Al4PAsSb2 (P3m1)
functional: LDA
calculated direct band gap: 0.348 eV

GaTe, two-dimensional (2D) nanosheet, +3% in-plane uniaxial strain perpendicular to the shortest lattice vector, other dimensions fixed
functional: PBE+D3(BJ)
calculated direct band gap: 1.588 eV

CdGeO3 (No. 167), under biaxial strain of -1% in the (0001) plane
functional: WC
calculated direct band gap: 1.187 eV

BaCu2S2 (I4/mmm)
functional: GW (G0W0 from PBE)
calculated direct band gap: 0.909 eV
observed: BaCu2S2 (α, Pnma): band gap = 2.3 eV

In2SeS, two-dimensional (2D) nanosheet, +0.5% equibiaxial in-plane strain
functional: r2SCAN
calculated direct band gap: 1.964 eV

GaSe, two-dimensional (2D) nanosheet, +2% equibiaxial in-plane strain
functional: LDA
calculated direct band gap: 1.817 eV

Sb2SSeI2, sheet, -3% biaxial strain in its plane
functional: HSE06@PBE
calculated direct band gap: 2.500 eV

ZrTiO4 (No. 18), under biaxial strain of -1% in the (010) plane
functional: GLLB-SC
calculated direct band gap: 4.829 eV
observed: unstrained ZrTiO4 (alloy, Pbcn): band gap = 3.65 eV (diffuse reflectance at room temperature)

SnGeSb4S8 (No. 166)
functional: r2SCAN
calculated direct band gap: 0.527 eV

Ge2SnSiO8 (No. 1), under biaxial strain of -2.25% in the (001) plane, other dimensions fixed
functional: HSE06@PBE
calculated direct band gap: 5.226 eV

Si2GeO6 (C222), +0.75% biaxial strain in the (001) plane
functional: vdW-DF2
calculated direct band gap: 4.665 eV

SiGe3O8 (No. 5), under biaxial strain of -0.8% in the (010) plane
functional: GLLB-SC
calculated direct band gap: 6.577 eV